Simulation summary

trigonal Mg$_2$STe [P3m1, No. 156] / HSE06+D3(BJ) / computed bandgap energy 2.38 eV
tetragonal BaTiO$_3$ [P4mm, No. 99], -0.5% equibiaxial strain in (001) / DFT-PBEsol / computed bandgap energy 1.78 eV; vs lab value: unstrained BaTiO3 (P4mm): band gap = 3.2 eV
tetragonal W$_2$AuAl$_5$ [P4/mmm, No. 123], at a pressure of 5 GPa / DFT-PBE / computed bandgap energy 0.00 eV
monoclinic CuScW$_2$O$_8$ [P2, No. 3] / hybrid DFT (HSE06) / computed bandgap energy 1.69 eV
Ce3HfO8 [P4/mmm] / DFT-PBE / computed bandgap energy 1.91 eV
WMoSe4 [Pmmn], -4.5% uniaxial strain along [001] / r2SCAN+D3(BJ)-ATM / computed bandgap energy 1.14 eV; vs lab value: Mo0.5W0.5Se2 (monolayer, P63/mmc): optical gap = 1.57 eV (monolayer, 300 K, photoluminescence)
MgZnGeO4 [I212121] / HSE06@PBE / computed bandgap energy 4.24 eV
AlInGa6As8 [No. 121], under uniaxial strain of -1% in the [100] direction / DFT (LDA) / computed bandgap energy 0.50 eV
tetragonal GaVO$_4$ [P$\bar{4}$2$_1$m, No. 113] / DFT (r2SCAN) / computed bandgap energy 0.93 eV
zinc-blende BN, +2% equibiaxial strain in (001) / DFT-PBE / computed bandgap energy 3.93 eV; vs lab value: unstrained BN (cubic, F-43m): band gap = 6.4 eV
CsAg3O2 [P-3m1], +1.6% biaxial strain in the (0001) plane, other dimensions held / HSE06@PBE / computed bandgap energy 2.55 eV
hexagonal GaAlB$_2$N$_4$ [P$\bar{6}$m2, No. 187], at a pressure of 2 GPa / PBE0@PBE / computed bandgap energy 4.42 eV